Crystal, Space group, Method, Remark, Energy of formation [eV per atom], observed
TmPt3, Pm-3m, BLYP, -, -1.12, "formation enthalpy -0.9442 eV/atom (powder, direct synthesis calorimetry)"
FeCr2O4, Fd-3m, r2SCAN+rVV10, -, -2.18, "formation enthalpy -1444.7 kJ/mol (chromite, 298 K)"
rock-salt BaS, Fm3̄m, SCAN, -, -2.44, formation enthalpy -465 kJ/mol (293 K)
D022 TaPd₃, -, r2SCAN, -, -0.48, formation enthalpy -144.4 kJ/mol (direct synthesis calorimetry at 1473 K)
beta-NaFeO2-type ZnGeN₂, -, OFR2, -, -0.33, -
Ti₂InC MAX phase, -, r2SCAN, -, -0.80, -
AlB2-type TiB₂, P6/mmm, r2SCAN, -, -1.12, formation enthalpy -1.01 eV/atom (hexagonal)
Heusler Ni₂MnIn, -, r2SCAN+rVV10, -, -0.22, "formation enthalpy -98 kJ/mol (give or take 0.021, by direct reaction calorimetry)"
Tl₂O, R3̄m, vdW-DF2, -, -0.77, "formation enthalpy -42.3 kcal/mol, or -0.611 eV/atom"
epsilon-FeSi, P213, BLYP, -, -0.21, formation enthalpy -0.416 eV/atom (298 K)
columbite MgNb₂O₆, -, r2SCAN+D3, -, -3.01, "formation enthalpy -2576 kJ/mol (powder, DSC heat of reaction of MgO with Nb2O5)"
BaNd₂CuO₅, P4/mbm, r2SCAN+D4, -, -2.91, -
SbSeI, Pnma, AM05, it relaxed far from the starting structure, -0.31, "formation enthalpy -22.3 kcal/mol, or -0.322 eV/atom (vapour pressure measurement)"
LaCuOS, P4/nmm, HSE06, -, -2.22, -
Pd₂ZrGa, Fm3̄m, HSE06, -, -0.86, -
rock-salt EuO, -, vdW-DF3-opt2, -, -3.05, formation enthalpy -3.068 eV/atom (298 K)
Co2MnGe, Fm-3m, LAK, -, -0.13, "formation enthalpy -127 kJ/mol (give or take 0.031, at 298 K, by direct synthesis calorimetry)"
Heusler Mn₂VAl, Fm3̄m, PBE, -, -0.30, -
ottemannite Sn2S3, Pnma, HSE06, -, -0.42, "formation enthalpy -263.6 kJ/mol (orthorhombic, 298 K)"
antifluorite Li2S, Fm-3m, r2SCAN+D3, -, -1.55, formation enthalpy -441.4 kJ/mol (298 K)
orthorhombic Ru₂Si₃, -, PBE0, -, -0.83, -
diopside (CaMgSi₂O₆), -, r2SCAN, -, -3.20, "formation enthalpy -3206.2 kJ/mol (diopside, 298 K)"
C1b MnNiSb, -, revPBE+D3, D3 may have made this false, -0.21, -
Na₃Sn₂ClF₆, R3̄c, PBE, -, -2.38, -